1. WMoTe4, sheet: HSE06@PBE calculated smallest direct gap 1.690 eV
2. bcc Ta: ADP (force field) volume 18.0 Å³ per atom; vs measured: volume = 18.06 Å³/atom (diffraction)
3. WMo3 (P2/m), +3% uniaxial strain along [100]: PET-OMat-S (machine-learned potential) energy relative to the unstrained cell 11.07 meV/atom, uniaxial stress, positive in tension 7.200 GPa
4. B2 MgAu (Pm-3m), +1.5% biaxial strain in the (111) plane: GGA-PBE (remark: without LO-TO splitting) highest zone-center phonon 196 cm⁻¹
5. Ga2AlPAs2 (P3m1, no. 156): MACE-MPA-0 (machine-learned potential) shear modulus (Hill average) 38.62 GPa, Young's modulus (Hill average) 99.26 GPa, elastic constant C11 138.5 GPa, elastic constant C12 52.30 GPa, elastic constant C13 42.56 GPa, elastic constant C33 141.1 GPa
6. Pt2Cu3Al3 (P-6m2, no. 187): MACE-MPA-0 (machine-learned potential) volume 15.0 Å³ per atom
7. Cu2CdSnO4 (C2/m), +1.5% biaxial strain in the (001) plane, other dimensions held: r²SCAN mean distance to the nearest neighbour 1.941 Å, shortest distance from Sn to its first shell of neighbours 2.051 Å, longest distance from Sn to its first shell of neighbours 2.145 Å
8. ZrTi3O8 (P-4m2, no. 115): r²SCAN lattice constant a 3.843 Å, lattice constant c 9.893 Å, density 4.124 g/cm³, mean distance to the nearest neighbour 1.970 Å, shortest distance from Ti to its first shell of neighbours 1.956 Å, longest distance from Ti to its first shell of neighbours 1.995 Å
9. TiV2NbO8 (Immm): LDA (remark: doubtful: it includes the strain energy of another functional's geometry) formation energy -2.93 eV per atom
10. ScTaSb2Cl2 (P2/m, no. 10), on the lattice of ScTaBi2Cl2: PBE+D3(BJ) density of states within about 0.2 eV of the Fermi level 0.413 states/eV per atom
11. SbVTe4 (Pmn21, no. 31), -3% biaxial strain in the (001) plane, other dimensions held: vdW-DF-C09 density of states within about 0.4 eV of the Fermi level 0.666 states/eV per atom
12. Ca2STe (P-6m2, no. 187): GGA-PBEsol volume 33.3 Å³ per atom
13. Ta2MoCo9 (R-3m): r²SCAN density of states within about 0.4 eV of the Fermi level 0.827 states/eV per atom
14. CaSrSn2O6 (Fm-3m): PW91 (remark: without LO-TO splitting) highest zone-center phonon 814 cm⁻¹
15. Co3Pd2Ni2 (R3m, no. 160), +1.6% biaxial strain in the (0001) plane, other dimensions held: GGA-PBE density of states within about 0.2 eV of the Fermi level 1.368 states/eV per atom, spin polarisation near the Fermi level -73.90 %, largest spin moment on one atom 1.883 μB, energy relative to the unstrained cell 8.787 meV/atom, mean in-plane stress, positive in tension 6.663 GPa
16. ZrTi2N3 (P-3m1, no. 164): LDA density of states within about 0.2 eV of the Fermi level 0.371 states/eV per atom
17. TaNbCN (P-6), +0.75% biaxial strain in the (11-20) plane: MACE-MPA-0 (machine-learned potential) energy relative to the unstrained cell 1.495 meV/atom, mean in-plane stress, positive in tension 2.704 GPa
18. SrGa2 (P6/mmm), -4.5% uniaxial strain along [1-100]: optB88-vdW volume 25.6 Å³ per atom
19. GeSi2N4 (Pm, no. 6): GGA-PBEsol hole mass (harmonic mean over directions) 1.181 m_e
20. Ba2ScNbO6 (Pmm2, no. 25), -1.2% biaxial strain in the (010) plane: rev-vdW-DF2 hole mass (harmonic mean over directions) 1.645 m_e
21. LaCoPS (P4/nmm): GGA-PBEsol formation energy -1.19 eV per atom
22. Bi3SbSeTe5 (Cm): PET-OMAD-S (machine-learned potential) volume 32.2 Å³ per atom
23. LaPd5 (P6/mmm, no. 191): r²SCAN calculated band gap 0.00 eV
24. Mg2LiIr3In2 (P-4m2), on the lattice of Mg2LiNi3In2: r²SCAN+rVV10 density of states at the Fermi level 0.229 states/eV per atom
25. TaSbO5 (Amm2, no. 38): mBJ hole mass (harmonic mean over directions) 2.634 m_e
26. SiGeP2O (P21, no. 4): GGA-PBEsol hole mass (harmonic mean over directions) 0.648 m_e
27. Bi2RuFeO6 (R3, no. 146), +2% biaxial strain in the (0001) plane: GGA-PBEsol volume 12.2 Å³ per atom
28. PbSiSb2 (R3m, no. 160): r²SCAN+rVV10 formation energy 0.23 eV per atom
29. PtPdSi2 (Pmn21, no. 31): LAK density of states within about 0.2 eV of the Fermi level 0.222 states/eV per atom
30. Pb2HgS3 (P3m1, no. 156): MACE-MPA-0 (machine-learned potential) formation energy -0.28 eV per atom
31. Sn2SiGeO8 (Immm, no. 71), +3% biaxial strain in the (001) plane, other dimensions held: GGA-PBEsol (remark: doubtful: the gap is so narrow that the bands may be crossed or inverted) calculated smallest direct gap 0.058 eV
32. Al3InAs4 (P-43m, no. 215): HSE06@PBE calculated smallest direct gap 1.885 eV